Calculated properties

r2SCAN meta-GGA run on HoPd6Cu6 in #71 finished: density = 10.70 g/cm³, energy above competing phases = 9 meV/atom, states at Fermi level = 0.31 per eV per atom
r2SCAN meta-GGA run on W5Mo4 in I4/mmm, (110) surface finished: surface energy = 3.21 J/m²
r2SCAN meta-GGA run on MgCr2Se4 (311) surface in #227 (remark: may be polar) finished: surface energy = 0.77 J/m²
r2SCAN meta-GGA run on YHfF7 in #4 finished: formation energy = -4.27 eV per atom
HSE06 hybrid DFT run on La2GaN3 in #15 finished: calculated least direct gap = 2.77 eV, calculated band gap with spin-orbit coupling = 2.62 eV
r2SCAN meta-GGA run on MnCu8 in I4/mmm, (301) surface finished: adsorption energy of H by r2SCAN = -0.42 eV, adsorption energy of O by r2SCAN = -0.10 eV, adsorption energy of H less that of O by r2SCAN = -0.32 eV
r2SCAN+rVV10 run on Ti3Al in #194 finished: bulk modulus = 123 GPa [experiment: bulk modulus 113 GPa]
r2SCAN+U, at the ground state's structure run on Y3Si6N11 in #100 finished: estimated depth of Ce³⁺'s 5d level below the conduction band = 0.72 eV
r2SCAN+rVV10 run on BiGeTe3 in #162, neutral vacant Ge site, Ge-rich growth conditions finished: formation energy = 1.66 eV
r2SCAN meta-GGA run on Mo2Pd3 in I4/mmm (remark: the magnetic order is undecided) finished: largest atomic moment = 0.21 μB, magnetisation = 0.00 T, size of the spin polarisation at Fermi level = 0.00 %, lead of parallel spins over the best other order = -2 meV per magnetic atom
r2SCAN+rVV10 run on Ca3Pd4Bi8 in Pbam, interstitial N finished: binding energy of one added N atom = -1.08 eV, volume that one added N atom takes up = 7.7 Å³, change of the cell's net moment with one N atom added = 0.00 μB
r2SCAN meta-GGA run on SrPd3O4 in #223 finished: shear modulus = 71 GPa, Young's modulus = 187 GPa